First-principles data

According to WC, SrCu2 [Fd-3m] (on the lattice of SrPt2) has a N(E) within ~0.2 eV of EF of 0.691 states/eV per atom.
At the PET-MAD-S 1.6 (machine-learned potential) level, InCd2Pd9 [P-3m1, No. 164] shows a shear sound speed (polycrystalline) of 1.824 km s⁻¹ and a Debye temperature from elastic constants of 243.8 K.
According to DFT (PBEsol), Ga4InP3As2 [R3m, No. 160] has a V/N of 22.1 Å3/atom.
According to PET-OMAD-S (machine-learned potential), PbSi7 [R3, No. 146] has a bulk modulus B0 of 66 GPa.
At the PET-MAD-S 1.6 (machine-learned potential) level, AgKRbP [P2_1/m, No. 11] shows a bulk modulus B0 of 24 GPa.
According to PET-OMat-S (machine-learned potential), VZnCaO4 [Imma, No. 74] (remark: doubtful: the cell and its end members may not have kept one structure) has a ΔH_mix relative to Ca2VO4 (Fd-3m) and Zn2VO4 (Fd-3m) of 11.84 meV per atom.
In experiments on FeNi3 (Pm-3m), the volume is 11.14 Å³/atom (diffraction). At the LAK level, awaruite (FeNi3) shows a V/N of 11.5 Å3/atom.
At the evGW@r2SCAN level, Ti4IrRh3Sb4 [P-43m] shows a computed E_gap of 1.39 eV.
According to PET-MAD-S 1.6 (machine-learned potential), SiGe5P8 [Cc, No. 9] has a shear sound speed (polycrystalline) of 2.940 km s⁻¹ and a Debye temperature from elastic constants of 346.8 K.
At the OFR2 level, BaSrLaTaO6 [Cm] shows a computed smallest direct gap of 3.944 eV.
At the hybrid DFT (HSE06) level, InNi2PdSb [P3m1, No. 156] shows a V/N of 16.3 Å3/atom.
According to hybrid DFT (HSE06), Mo2RuNi [Pmmm] has a computed E_gap of 0.00 eV.